DFT results

* CdZn3O4 (P-43m): r2SCAN+rVV10 volume 12.7 Å³/atom
* LiBiSiO4 (Pnma): DFT-HSE06 volume 12.6 Å³/atom
* scandium titanium nitride Sc4TiN5 (R-3m): DFT-r2SCAN volume 10.9 Å³/atom
* PbAs2O6 (P-31m): DFT-r2SCAN volume 12.7 Å³/atom
* K3ScSi2O7 (P6_3/mmc): PBE0 volume 14.4 Å³/atom; vs lab value: volume 14.28 Å³/atom (diffraction)
* TiRh2 intermetallic (Pnma): DFT-r2SCAN volume 14.2 Å³/atom
* V2WMo intermetallic (Fm-3m): DFT-r2SCAN volume 14.3 Å³/atom
* aluminum bismuth phosphide Al2BiP (I-42d): DFT-r2SCAN volume 25.5 Å³/atom
* calcium antimonide CaSb2 (C2/m): r2SCAN+rVV10 volume 30.7 Å³/atom
* Ti2InN MAX phase: DFT-r2SCAN volume 14.3 Å³/atom
* Ba2PdZn intermetallic (R3m): rev-vdW-DF2 volume 36.6 Å³/atom
* Ag5SbS4 (Cc): r2SCAN+rVV10 volume 20.6 Å³/atom; vs lab value: Ag5SbS4 (Cmc21): volume 21.06 Å³/atom (diffraction)
* lithium mercury tin telluride Li2HgSnTe4 (I-42m): r2SCAN+rVV10 volume 32.2 Å³/atom
* SbCl5 (P6_3/mmc): r2SCAN+D4 volume 31.4 Å³/atom; vs lab value: volume 31.50 Å³/atom (diffraction)
* Hf3Sn intermetallic (Cmcm): DFT-r2SCAN volume 21.5 Å³/atom
* Ni4Ge3Si (P2_1/m): DFT-r2SCAN volume 12.9 Å³/atom